DFT results

## TaVC2 in P-6m2
AM05 results
density of electronic states g(E) within roughly 0.4 eV on either side of the Fermi level: 0.849 states/eV per atom
largest on-site spin moment: 0.000 Bohr magnetons

## Ta2Mo in Fmmm
GGA-PBE results
density of electronic states g(E) within roughly 0.4 eV on either side of the Fermi level: 0.907 states/eV per atom

## ZrTaMo in Cmmm, 1 + 1 superlattice
GGA-PBE results
density of electronic states g(E) within roughly 0.4 eV on either side of the Fermi level: 1.143 states/eV per atom

## Ti in Fm-3m
vdW-DF-cx results
density of electronic states g(E) within roughly 0.4 eV on either side of the Fermi level: 1.602 states/eV per atom
direction-averaged Drude plasma frequency: 6.086 eV
orientation-averaged ρλ product: 5.245 10⁻¹⁶ Ω m²
observed: Ti (P63/mmc): plasma energy = 2.52 eV (Drude fit by eye to infrared optical constants)

## NbVO4 in Pmn2_1, 2/2 superlattice
DFT-LDA results
density of electronic states g(E) within roughly 0.4 eV on either side of the Fermi level: 0.479 states/eV per atom
near-EF spin polarization: 56.76 %
largest on-site spin moment: 1.212 Bohr magnetons

## Ba2TaSnO6 in P4/mmm, 2/2 superlattice
GGA-PBE results
density of electronic states g(E) within roughly 0.4 eV on either side of the Fermi level: 0.155 states/eV per atom

## Zr3Nb3Hg2 in R32, 1/1 superlattice
DFT-LDA results
remark: doubtful
density of electronic states g(E) within roughly 0.4 eV on either side of the Fermi level: 0.999 states/eV per atom

## Mo2PtAg in Pmm2
GGA-PBE results
density of electronic states g(E) within roughly 0.4 eV on either side of the Fermi level: 0.682 states/eV per atom

## TiNbRe2 in C2/m
GGA-PBE results
density of electronic states g(E) within roughly 0.4 eV on either side of the Fermi level: 0.629 states/eV per atom

## NbWSeSTe2 in P3m1, 2/2 superlattice
DFT-LDA results
remark: doubtful
density of electronic states g(E) within roughly 0.4 eV on either side of the Fermi level: 0.459 states/eV per atom

## ThGeTe in I4/mmm
rev-vdW-DF2 results
density of electronic states g(E) within roughly 0.4 eV on either side of the Fermi level: 0.277 states/eV per atom

## SrGaSi in Pmma, 1 + 1 superlattice
r2SCAN meta-GGA results
density of electronic states g(E) within roughly 0.4 eV on either side of the Fermi level: 0.405 states/eV per atom

## Y2In in P6_3/mmc
AM05 results
remark: doubtful
density of electronic states g(E) within roughly 0.4 eV on either side of the Fermi level: 1.094 states/eV per atom

## Ni in Fm-3m
rSCAN results
density of electronic states g(E) within roughly 0.4 eV on either side of the Fermi level: 1.256 states/eV per atom
near-EF spin polarization: -76.29 %
largest on-site spin moment: 0.743 Bohr magnetons
direction-averaged Drude plasma frequency: 7.573 eV
orientation-averaged ρλ product: 4.540 10⁻¹⁶ Ω m²
observed: ordered moment = 0.6 μB (fcc, for Ni, 0 K, neutron diffraction), plasma energy = 4.9 eV; Ni (Fm-3m): product of resistivity and mean free path = 18.3 10⁻¹⁶ Ω m² (film, 295 K, by Fuchs' model, Fuchs-Sondheimer fit of resistivity against thickness)

## FePt2Ni in P4/mmm
RPBE results
density of electronic states g(E) within roughly 0.4 eV on either side of the Fermi level: 0.872 states/eV per atom
near-EF spin polarization: -48.58 %
largest on-site spin moment: 3.165 Bohr magnetons

## MnFe3Ni3Co in Amm2, 1/1 superlattice
r2SCAN+rVV10 results
density of electronic states g(E) within roughly 0.4 eV on either side of the Fermi level: 0.888 states/eV per atom
near-EF spin polarization: -69.42 %
largest on-site spin moment: 3.499 Bohr magnetons